Simulation summary

We ran DFT-HSE06 on double perovskite CaSr2TeO6 and found that its calculated energy band gap is 5.4 eV. Measurements on it find a band gap of 3.75 eV (monoclinic double perovskite, ceramic, UV-vis diffuse reflectance).

We ran r2SCAN+rVV10 on Be8Ni5V3 (space group I4/mmm) and found that its net magnetic moment μ is 0.0 μ_B/atom.

When UPt2Ge2 (space group P4/nmm) is calculated with DFT-PBEsol, the heat of formation is -0.5 eV/atom.

When CrGaMnO5 (space group Cc) is calculated with r2SCAN+U, the net magnetic moment μ is 0.0 μ_B/atom.

When CrSiTe3 (space group R-3) is calculated with r2SCAN+rVV10, the volume per atom is 28 Å³/atom.

We ran r2SCAN+rVV10 on AuAgTl2Cl4 (space group P42/mcm) and found that its volume per atom is 26 Å³/atom.

When Th3Co4Si4 (space group Immm) is calculated with DFT-PBE, the heat of formation is -0.8 eV/atom.

When PdBaP2 (space group Cmcm) is calculated with DFT-PBE, the heat of formation is -0.9 eV/atom.

We ran DFT-PBEsol on RhCu2 (space group P-3m1) and found that its net magnetic moment μ is 0.0 μ_B/atom.

When Li2Ti3Al5 (space group Pmma) is calculated with DFT-r2SCAN, the heat of formation is -0.3 eV/atom.

We ran optB86b-vdW on ZnBaSb2 (space group I4/mmm) and found that its heat of formation is -0.6 eV/atom.

When NbNS (space group Pmmn) is calculated with r2SCAN+D3, the net magnetic moment μ is 0.0 μ_B/atom.

When Cd3LaAs3 (space group P63/mmc) is calculated with DFT-r2SCAN, the net magnetic moment μ is 0.0 μ_B/atom.

We ran DFT-r2SCAN on PdRhMnAs (space group P4/nmm) and found that its calculated energy band gap is 0.0 eV.

When Ag2TiLi2 (space group P4/nmm) is calculated with DFT-r2SCAN, the heat of formation is -0.1 eV/atom.

We ran DFT-PBE on Ga5Rh9 (space group C2/m) and found that its heat of formation is -0.5 eV/atom.